CoFe(100) surface (Cmmm) (8.5 Å slab) was studied in r2SCAN meta-GGA, where its net magnetic moment equals 2.43 μB/atom. Within PBE+D3(BJ), bismuth substituting for tellurium (Bi(Te)) in Sb₂Se₂Te (R-3m) (1 out of 7) is found to have a lattice constant a of 4.106 Å, a lattice constant c of 28.53 Å, a mean distance from the doped site to its 6 nearest neighbours of 3.113 Å and a change in volume per atom of -0.388 %. A two-dimensional structure of monoclinic indium monoselenide (2 layers thick) was studied in PBE+D3(BJ), where its electron affinity equals 3.96 eV. When InSe (layered, R3m) is measured, the electron affinity is 4.45 eV (few layers). A sheet of BiSbTe3 (R3m) (1 layer) was studied in HSE06@PBE (remark: doubtful), where its electron affinity equals 4.07 eV. A neutral antimony vacancy (V(Sb)) in ordered In₀.₅Al₀.₅As₀.₇₅Sb₀.₂₅ (R3m) (32-atom host supercell) was studied in DFT (PBEsol) (remark: doubtful), where its net spin moment of the cell equals 0.498 μB and its largest spin moment on one atom equals 0.031 μB. A neutral native oxygen interstitial (Oᵢ) in ordered Sn₀.₇₅Si₀.₂₅O₂ (Cmmm) (24-site supercell, all Δμ = 0 relative to the elemental phases) was studied in DFT (PBEsol), where its formation energy equals 1.98 eV. A sheet of monoclinic GaTe (C2/m) (1 layer) was studied in DFT-LDA, where its ionization energy equals 5.16 eV. Measurements on GaTe (C2/m) find an ionisation energy of 4.95 eV. Within rigid-ion Morse (force field), the (100) facet of cassiterite (tin dioxide) (9.6 Å slab) is found to have a surface energy of 2.20 J/m2. ordered SnSe₀.₅S₁.₅ (P-3m1) was studied in PBE+D3(BJ), where its lattice constant a equals 7.421 Å and its lattice constant c equals 5.874 Å. Within DFT-LDA, a two-dimensional structure of CoSnCl₆ (R3) (2 layers thick) is found to have a net magnetic moment of 0.38 μB/atom. BiSbSeTe2 (R3m) was studied in PBE+D3(BJ), where its volume equals 30.7 Å³/atom. Within revPBE, ordered CsBr₀.₂₅Cl₀.₇₅ (Im-3m) is found to have a hole mass (harmonic mean over directions) of 1.237 m_e. The (100) surface of BaSrSi4 (I-4m2) (9.0 Å film) was studied in DFT (PBEsol), where its work function equals 3.01 eV. Within DFT (PBEsol), selenium substituting for chlorine (Se(Cl)) (4-fold site) in Rb₃Cr₂Cl₉ (P6₃/mmc) (1 out of 18) is found to have a net spin moment of the cell of 11 μB and a largest spin moment on one atom of 2.546 μB. Within DFT-LDA, Cs₂CuF₆ (Fm-3m) (remark: doubtful) is found to have a density of states within about 0.4 eV of the Fermi level of 0.380 states/eV per atom and a spin polarisation near the Fermi level of 62.94 %. TiCrO₄(010) surface (Cmmm) (9.7 Å slab) was studied in DFT (PBE), where its surface energy equals 0.51 J/m2. SnSi2 (Cm) was studied in revPBE (remark: doubtful: it includes the strain energy of another functional's geometry), where its formation energy equals 0.14 eV/atom. Within HSE06@PBE, ordered Mg₀.₅Zn₀.₅O(11-20) surface (P3m1) (8.2 Å slab) is found to have a calculated smallest direct gap of 3.905 eV. In the lab, Mg0.5Zn0.5O (alloy, P63mc) shows a band gap of 4.5 eV (film). A two-dimensional structure of gallium(II) sulfide (P-6m2) (4 layers thick) was studied in DFT-LDA (remark: doubtful), where its mean electron effective mass equals 0.47 m_e. Within PBE+D3(BJ), sodium bismuth sulfide(11-20) surface (R-3m) (6.0 Å slab) is found to have an electron affinity of 3.97 eV. Within PET-OMat-S (machine-learned potential), InGaAsP (Pmc21) is found to have a volume of 25.0 Å³/atom. Within DFT-LDA, AlAs (C2/m) is found to have a volume of 23.1 Å³/atom. When AlAs (F-43m) is measured, the volume is 22.67 Å³/atom (diffraction). The (100) surface of γ-P3N5 (Imm2) (5.2 Å film) was studied in DFT-LDA, where its electron affinity equals 5.22 eV. Within PBE+D3(BJ), neutral antisite tungsten on the niobium sublattice (W(Nb)) in NbWS₃Te (P3m1) (24-atom host supercell) (remark: doubtful) is found to have a density of states within about 0.4 eV of the Fermi level of 0.424 states/eV per atom. Ge₂N₂O (Cmc2₁) was studied in DFT (PBE) (remark: doubtful: it includes the strain energy of another functional's geometry), where its formation energy equals -0.45 eV/atom. lithium(110) surface (Im-3m) (12.1 Å slab) was studied in DFT (PBEsol), where its mean distance to the nearest neighbour equals 2.914 Å, its distance between the film's outermost nuclei equals 9.550 Å and its shortest distance between two atoms equals 2.898 Å. Within DFT (PBEsol), YScAlN₃(11-20) surface (P3m1) (9.5 Å slab) is found to have an ionization energy of 3.16 eV. The (0001) surface of In2S3 (R-3c) (11.7 Å film) was studied in DFT-LDA (remark: doubtful: it includes the strain energy of another functional's geometry), where its surface energy equals 0.29 J/m2. Within PBE+rVV10L, ordered Hf₀.₅Zr₀.₅O₂(010) surface (Pc) (5.0 Å slab) is found to have an ionization energy of 7.23 eV. Within DFT (PBEsol), the (111) surface of PtIn2 (Fm-3m) (11.2 Å film) is found to have a surface energy of 0.98 J/m2. dhcp aluminum(10-10) surface (9.9 Å slab) was studied in EAM (force field), where its surface energy equals 0.96 J/m2. Experimentally, Al (Fm-3m) has a mean surface energy of 1.08 J/m² (polycrystal). Ir₂B₃(100) surface (C2/m) (5.2 Å slab) was studied in r2SCAN meta-GGA, where its density of states within about 0.2 eV of the Fermi level equals 0.278 states/eV per atom.